compound; symmetry; method; remark; result; experiment
Pm-3m Pd3Sn(100) on Fm-3m RbF(100); -; r²SCAN+rVV10; -; "shortest interfacial contact distance 2.73 angstrom; interface dipole barrier 2.03 eV"; -
film of tetragonal SnO (001) on kesterite-type Cu₂ZnSnS₄ (001), coincidence cell 2; -; r²SCAN+rVV10; -; "work per unit area to separate the interface into two free surfaces 0.578 J/m²; shortest interfacial contact distance 2.64 angstrom; interface dipole barrier -0.767 eV"; -
I4/mmm In(101) on Pm-3m Pd3Sn(111); -; r²SCAN+rVV10; -; "work per unit area to separate the interface into two free surfaces 2.09 J/m²; shortest interfacial contact distance 2.77 angstrom; interfacial contact potential -0.753 eV"; -
TaN (101̄0) (P6̄m2)/monoclinic As₂Te₃ (100) interface; -; r²SCAN+rVV10 with HSE06 band edges; this method failed a lab check: a barrier's change between two metals on one substrate; "n-SBH 0.576 eV; p-SBH 0.0887 eV"; -
film of cubic YPt₃ (111) on hexagonal MoSe₂ (0001); -; r²SCAN+rVV10; this method failed a lab check: work of separation; work per unit area to separate the interface into two free surfaces 1.17 J/m²; -
film of cubic Ba₂MgWO₆ (110) on cubic SrTiO₃ (110), coincidence cell 2; -; r²SCAN+rVV10; -; "work per unit area to separate the interface into two free surfaces 0.909 J/m²; shortest interfacial contact distance 2.16 angstrom; interface dipole barrier -0.590 eV"; -
B32 LiGa (110)/B3 AlSb (110) interface; -; r²SCAN+rVV10 with HSE06 band edges; this method failed a lab check: a barrier's change between two metals on one substrate; "n-SBH 0.258 eV; p-SBH 1.30 eV"; -
orthorhombic P (010)/cubic BaTe (100) junction; -; r²SCAN+rVV10 with HSE06 band edges; -; "valence band offset (film relative to the substrate) 0.342 eV; conduction band offset (film relative to the substrate) -1.31 eV"; -
NaCl-type TmN (100)/rhombohedral Ga₂O₃ (101̄1) junction; -; r²SCAN+rVV10 with HSE06 band edges; 4f levels left out; "valence band offset (film relative to the substrate) 2.37 eV; conduction band offset (film relative to the substrate) -1.33 eV"; -
tetragonal FePt (101)/rhombohedral KPrTe₂ (0001) interface; -; r²SCAN+rVV10 with HSE06 band edges; "this method failed a lab check: a barrier's change between two metals on one substrate; 4f levels left out"; "n-SBH 1.72 eV; p-SBH -0.115 eV"; -
orthorhombic RbO (011)/orthorhombic V₂MoO₈ (010) junction, coincidence cell 3; -; r²SCAN+rVV10 with HSE06 band edges; -; "valence band offset (film relative to the substrate) 1.03 eV; conduction band offset (film relative to the substrate) 2.58 eV"; -
Ga₂SrO₄; P2₁/c; r2SCAN; -; volume per atom 14.3 Å3/atom; volume = 14.42 Å³/atom (diffraction)